Simulation summary

Within PET-MAD-S 1.6 (machine-learned potential), Zn substituting for Ag in Pt3Ag (I4/mmm) (1 in 8) is found to have a substitution energy E_sub of -1.4 eV. The (100) face of Ni₃Al (trinickel aluminide) (Pmmn, No. 59) (8.1 Å film) was studied in HSE12s, where its density of electronic states g(E) within roughly 0.2 eV on either side of the Fermi level equals 0.545 states/eV per atom. Within HSE06, BN (boron nitride) (F-43m, No. 216) is found to have a calculated largest gap near E_F of 5.817 eV and a calculated energy gap between occupied and unoccupied states of 5.817 eV. When it is measured, the band gap is 6.4 eV (zincblende, 300 K, indirect). The neutral V_Al defect (site 3 of 3) in Hf₂CoAl₈ (P4/mmm, No. 123) (33-atom cell, from the pure elements) was studied in LDA (remark: doubtful: it includes the strain energy of another functional's geometry), where its formation energy equals 2.1 eV. Within r2SCAN, the neutral V_Mo defect in Mo₂P₃ (P-6m2, No. 187) (35-atom cell) is found to have a density of electronic states g(E) within roughly 0.4 eV on either side of the Fermi level of 0.281 states/eV per atom. The In_Bi defect in Zr₆Bi₂As (P31m, No. 157) (1 in 6) was studied in OFR2, where its density of electronic states g(E) within roughly 0.4 eV on either side of the Fermi level equals 0.732 states/eV per atom. Within HSE06, the S_P defect in InAl₃N₃P (P3m1, No. 156) (1 in 4) is found to have a density of electronic states g(E) within roughly 0.4 eV on either side of the Fermi level of 0.052 states/eV per atom. Within HSE06, the B_C defect (site 1 of 3) in Y₄C₅ (Pbam, No. 55) (1 in 20) (remark: doubtful: it includes the strain energy of another functional's geometry) is found to have a substitution energy E_sub of 1.0 eV. Within HSE06, the neutral V_N defect (next to 1 Mo and 3 W) in WMo₂AlN₄ (P3m1, No. 156) (32-atom cell) is found to have a density of electronic states g(E) within roughly 0.4 eV on either side of the Fermi level of 0.326 states/eV per atom. Within HSE06, the BaIrP(001) surface (Cmce, No. 64) (3.8 Å film) is found to have a calculated bandgap energy of 1.1 eV. Sn₆GaBi (P4/mmm, No. 123) was studied in PBEsol, where its formation energy from the elements equals 0.0 eV per atom. Within rVV10, the (10-10) face of Mg₂Ge (magnesium germanide) (P-62m, No. 189) (18.5 Å film) is found to have a work function of 3.8 eV. Within revTPSS, the neutral V_Se defect (next to 3 W) in TaW₃S₄Se₄ (Pmm2, No. 25) (24-atom cell, from the pure elements) (remark: doubtful: it includes the strain energy of another functional's geometry) is found to have a formation energy of 3.4 eV. InGa₄P₄Sb (Imm2, No. 44) was studied in HISS, where its calculated direct gap E_g,dir equals 1.053 eV. The Si_Ni defect in rhombohedral LaNiO₃ (1 in 8) was studied in PBEsol+DMFT, where its maximum dynamically screened moment of a d shell in the paramagnetic state equals 1.689 μB and its largest instantaneous d-shell magnetic moment equals 1.792 μB. The neutral P_Mn defect in MnPdP (P31m, No. 157) (27-atom cell) was studied in HSE06, where its density of electronic states g(E) within roughly 0.4 eV on either side of the Fermi level equals 0.322 states/eV per atom, its DOS spin polarization near E_F equals 0.07 %, its net spin magnetic moment per cell equals 26.89 μB and its largest atomic spin magnetic moment equals 3.790 μB. An isolated sheet of GeSe (germanium selenide) (R-3m, No. 166) (4 layers) was studied in WC, where its E_vac − E_VBM equals 4.5 eV. When GeSe (orthorhombic layered, Pnma) is measured, the ionisation energy is 5.48 eV (XPS). CdHg₄S₂Se₃ (Imm2, No. 44) was studied in HSE06, where its calculated bandgap energy equals 0.3 eV. YHfPt4Ga2 (P-6m2) was studied in HISS, where its density of electronic states g(E) within roughly 0.2 eV on either side of the Fermi level equals 0.381 states/eV per atom. The Te_P defect (site 2 of 5) in Ga₅AlP₅Sb (Pmm2, No. 25) (1 in 20) was studied in r2SCAN, where its lattice parameter a equals 3.961 angstrom, its lattice parameter b equals 3.979 angstrom, its lattice parameter c equals 16.69 angstrom, its ⟨d_NN⟩ (dopant site, 4-fold coordination) equals 2.678 angstrom and its volume change per atom equals 1.462 %. A neutral Zn vacancy in a sheet of CdZn2Se3 (36-atom cell) was studied in HSE06 (remark: doubtful), where its work function equals 6.6 eV. A neutral Al vacancy (site 2 of 2) in VCu5Al2 (Pmmm) (32-atom cell, from the pure elements) was studied in PET-OMat-S (machine-learned potential), where its formation energy equals 2.1 eV. The (10-11) face of LaYO₃ (lanthanum yttrium oxide) (P6/mmm, No. 191) (8.1 Å film) was studied in PBEsol, where its E_surf equals 0.7 J/m². KBaSb (F-43m, No. 216) was studied in HSE06, where its calculated largest gap near E_F equals 1.836 eV and its calculated energy gap between occupied and unoccupied states equals 1.836 eV. Within HSEsol, the IrCo₈(001) surface (I4/mmm, No. 139) (5.3 Å film) (remark: doubtful: the cells may be in different spin or electronic states, so their differences needn't come from the stated change) is found to have a net magnetic moment μ of 1.8 μ_B/atom. Within r2SCAN, the CaY₂Ru(110) surface (P4/mmm, No. 123) (7.2 Å film) is found to have a density of electronic states g(E) within roughly 0.2 eV on either side of the Fermi level of 1.077 states/eV per atom. r-TiAl₂ was studied in PBEsol+DMFT, where its maximum dynamically screened moment of a d shell in the paramagnetic state equals 0.084 μB and its largest instantaneous d-shell magnetic moment equals 1.651 μB. Within LDA, Ta₂WVS₈ (P-6m2, No. 187) (remark: doubtful) is found to have a density of electronic states g(E) within roughly 0.4 eV on either side of the Fermi level of 0.519 states/eV per atom. the Zr₂V₃Pt(10-10) surface (P6₃/mmc, No. 194) (8.8 Å film) was studied in HSE06, where its density of electronic states g(E) within roughly 0.2 eV on either side of the Fermi level equals 0.723 states/eV per atom. RhNiSi₂ (P4mm, No. 99) was studied in PBEsol, where its formation energy from the elements equals -0.7 eV per atom. the HfNiGe(100) surface (Pnma, No. 62) (6.4 Å film) was studied in PBEsol, where its work function equals 4.6 eV. Within AM05, NaLi₇ (Im-3m, No. 229) is found to have a bulk modulus B of 12 GPa.